First-principles data

Crystal	Symmetry	Case	experiment	Theory	Remark	Result
trigonal ordered Sc0.5Al0.5N	#156	-1.5% equibiaxial strain in (0001)	-	DFT (PBEsol)	doubtful	m_e* 0.81 m₀
hexagonal Li3Sb	P63/mmc	-	Li3Sb (Fm-3m): smallest direct gap = 3.1 eV (film, optical)	GW (G₀W₀@PBEsol)	-	computed smallest direct gap 2.534 eV
cubic Li2AuGe	#216	-	-	PET-OMAD-S (machine-learned potential)	-	G_H 30.76 GPa; VRH-averaged elastic modulus E 80.53 GPa; elastic stiffness coefficient c11 82.79 GPa; elastic stiffness coefficient c12 64.15 GPa; elastic stiffness coefficient c44 64.41 GPa; Poisson's ratio ν_H in the Hill approximation 0.309
CrB-type NiB	-	-	-	PET-MAD-S 1.6 (machine-learned potential)	without LO-TO splitting	highest Γ-point phonon frequency 732 cm⁻¹
tetragonal LiPGeO4	#82	-	-	DFT (PBEsol)	-	lowest Γ-point phonon frequency excluding acoustic modes (imaginary reported as negative) -64.49 cm⁻¹; direction-averaged optical dielectric constant 3.494; static refractive index n(0) averaged over directions 1.869; optical birefringence (extraordinary minus ordinary) 0.007
stishovite (SiO2)	-	pressure: 2.5 GPa	SiO2 (P42/mnm) at ambient pressure: volume = 7.75 Å³/atom (diffraction)	PET-MAD-S 1.6 (machine-learned potential)	-	V/N 7.7 A^3/atom
cubic Li8S3O	#221	-	-	DFT (PBEsol)	-	bulk modulus B_0 48 GPa
tetragonal CuAl4	#87	-	-	DFT (PBEsol)	-	ρλ along the c-axis 5.921 10⁻¹⁶ Ω m²
zinc-blende CdS	-	-	CdS (hexagonal, P63mc): Poisson's ratio = 0.38 (polycrystal, 293 K), Debye temperature = 215 K; CdS (hexagonal, class 6mm, P63mc): transverse speed of sound = 1800 m/s (piezoelectrically stiffened shear mode v4D); CdS (hexagonal, point group 6mm, P63mc): longitudinal speed of sound = 4500 m/s, or 4.5 km/s (single crystal, extensional mode)	DFT (PBEsol)	-	elastic stiffness coefficient c44 26.24 GPa; Poisson's ratio ν_H in the Hill approximation 0.366; polycrystalline P-wave velocity 4.149 km s⁻¹; aggregate shear-wave velocity V_S 1.907 km s⁻¹; Debye temperature from elastic wave velocities 219.7 K
tetragonal Ta3HfC4	#139	-	-	r2SCAN meta-GGA	-	DOS within ~0.2 eV of E_F 0.271 states/eV per atom; G_H 225.7 GPa; VRH-averaged elastic modulus E 547.1 GPa; elastic stiffness coefficient c11 688.0 GPa; elastic stiffness coefficient c12 134.2 GPa; elastic stiffness coefficient c13 128.6 GPa
Ruddlesden-Popper Ba2SnO4	-	pressure: 3 GPa	-	DFT (PBEsol)	-	m_e* 0.39 m₀
antifluorite Li2S	Fm-3m	at 5 GPa	Li2S (Fm-3m) at ambient pressure: bulk modulus = 52 GPa	PET-OMAD-S (machine-learned potential)	-	bulk modulus B_0 61 GPa
hexagonal SiC	#187	ε_biax = -1.5% in the (0001) plane, all other strains zero	unstrained SiC (3C, F-43m): smallest direct gap = 6.0 eV (298 K)	HSE06 hybrid DFT	-	computed smallest direct gap 2.797 eV
Al2AsSb	P-4m2	at 2 GPa	-	WC	-	directionally averaged hole effective mass (harmonic mean) 0.196 m₀
cubic ZrAu2In	#225	keeping the ZrCu2In lattice	-	DFT-LDA	doubtful	⟨v_F⟩ 7.381 10⁵ m/s
NiCu3	Pmmm	-	-	r2SCAN meta-GGA	-	DOS within ~0.2 eV of E_F 0.488 states/eV per atom; ⟨v_F⟩ 5.003 10⁵ m/s; Drude ħω_p (rms average over x, y and z) 6.096 eV; direction-averaged ρλ 8.297 10⁻¹⁶ Ω m²
wurtzite MgS	P63mc	-	-	PET-OMAD-S (machine-learned potential)	-	lattice thermal conductivity (κ_xx + κ_yy + κ_zz)/3 at room temperature 25.60 W/m-K; lattice thermal conductivity κ_⊥ (normal to c) at room temperature 25.20 W/m-K; c-axis κ_lat at room temperature 26.40 W/m-K; average lattice thermal conductivity of the isotopically pure crystal at room temperature 26.60 W/m-K
rock-salt LiCl	-	ε_biax = +3.6% in the (001) plane, all other strains zero	-	DFT (PBEsol)	doubtful	directionally averaged hole effective mass (harmonic mean) 1.146 m₀
NaInO2	R-3m	+1% uniaxial strain along [0001], other dimensions held	-	DFT-LDA	-	m_e* 0.28 m₀
cubic ordered Nb0.5Ta0.5	#221	-	-	DFT (PBEsol)	-	heat of formation 0.00 eV/atom
antiperovskite Sc3InB	Pm-3m	-	-	rev-vdW-DF2	-	DOS within ~0.2 eV of E_F 0.946 states/eV per atom
orthorhombic Ga	#64	pressure: 10 GPa	-	DFT (PBE)	-	lowest Γ-point phonon frequency excluding acoustic modes (imaginary reported as negative) 85.76 cm⁻¹
orthorhombic TiMo3	#65	-	-	PET-OMat-S (machine-learned potential)	-	V/N 15.9 A^3/atom
rosiaite-type SrSb2O6	-	-	-	PET-OMAD-S (machine-learned potential)	-	bulk modulus B_0 93 GPa
monoclinic Ba2AlGaSi2H2	#8	-	-	DFT (PBEsol)	-	computed band-gap energy 0.50 eV
tetragonal BaPd2P2	#139	-	-	DFT (PBEsol)	-	V/N 18.3 A^3/atom
Ru2Si	P-62m	-	-	DFT (PBEsol)	-	V/N 13.2 A^3/atom
wurtzite ZnTe	-	ε_biax = -3.6% in the (0001) plane, all other strains zero	-	AM05	-	E_strain 29.39 meV/atom
perovskite KMgH3	-	ε_[111] = -1.5%, uniaxial	-	PBEsol on HSE06 bands + spin-orbit coupling	-	isotropically averaged electron mobility μ_e at room temperature 956.1 cm² V⁻¹ s⁻¹; electron mobility along the stress direction at room temperature 994.7 cm² V⁻¹ s⁻¹; mean electron mobility transverse to the applied stress at room temperature 936.9 cm² V⁻¹ s⁻¹; Tr(μ_h)/3 at room temperature 211.7 cm² V⁻¹ s⁻¹; hole mobility along the stress direction at room temperature 218.8 cm² V⁻¹ s⁻¹; μ_p (⊥ stress, avg., 300 K) 208.1 cm² V⁻¹ s⁻¹
cubic Lu3TiH8	#221	-	-	DFT (PBE)	-	computed band-gap energy 0.00 eV
orthorhombic TiHfSiGe	#35	-	-	r2SCAN meta-GGA	-	heat of formation -0.46 eV/atom
orthorhombic Al3NP2	#44	keeping the Ga3NP2 lattice	-	DFT (PBEsol)	-	computed smallest direct gap 0.312 eV